Task: estimate the revTPSS result for a Bi_{Ge} center (site 1 of 4) in GeSi2 in P3m1 (1 in 12) (remark: doubtful: it includes the strain energy of another functional's geometry).
Answer: substitution energy 1.7 eV

As measured, GeS (orthorhombic (GeS-type, Pnma)) has an ionisation energy of 5.7 eV (photoemission).
Task: estimate the HSE06@PBE result for an atomically thin sheet of orthorhombic germanium monosulfide in Pnma (1 layer).
Answer: ionization energy 5.3 eV